crystal, space group, system, theory, remark, result, measured
IrPd2NiGe2, P21/m, "(010) surface, 7.5 Å film", rVV10, -, work function 5.0 eV, -
BiSbSeTe₂, R3m, "two-dimensional (2D) nanosheet, 1L", HSE06@PBE, doubtful, ionization energy 5.2 eV, -
rhombohedral MoS₂, -, "two-dimensional (2D) nanosheet, 3 monolayers", r²SCAN, doubtful, ionization energy 5.4 eV, "MoS2 (2H monolayer, P63/mmc): ionisation energy 6.02 eV (monolayer, UPS)"
Li6AgZn, R-3m, "neutral Li interstitial, 32-atom cell, from the pure elements", r2SCAN+SOC, doubtful: it includes the strain energy of another functional's geometry, formation energy 0.9 eV, -
SbSeI, Pnma, -, DFT-LDA, -, electron effective mass 0.24 electron masses, -
Cu₂As (001), P4/nmm, 11.9 Å thick, GGA-PBE, doubtful, surface energy 0.6 J/m², -
Pb₃SnO₄, I4mm, "two-dimensional (2D) nanosheet, 1L", rev-vdW-DF2, doubtful, ionization energy 4.5 eV, -
orthorhombic tridymite (SiO₂), C222₁, "As atom occupying an O lattice site (site 2 of 3), 12.5% As-doped", GGA-PBEsol, -, mean distance from the doped site to its 2 nearest neighbours 2.339 Å, -
rhombohedral BiAlO3, R3c, "Cd substituting for Al, 1 in 8", GGA-PBEsol, doubtful, substitution energy 7.3 eV, -
InAlN2, R3m, "(11-20) surface, 8.3 Å film", GGA-PBE, -, mean distance to the nearest neighbour 1.930 Å; distance between the film's outermost nuclei 7.095 Å; shortest distance between two atoms 1.820 Å, -
SnMgI₅Br, -, two-dimensional (2D) nanosheet, PET-OMat-S (machine-learned potential), doubtful: the cell and its end members may not have kept one structure, energy of mixing from MgSnBr6 and MgSnI6 as such sheets 1.997 meV/atom, -
Nb₃Sr₂BaO₉, P3̄m1, -, DFT-LDA, doubtful: it includes the strain energy of another functional's geometry, energy of mixing from SrNbO3 and BaNbO3 in the Pm-3m structure 1.756 meV/atom, -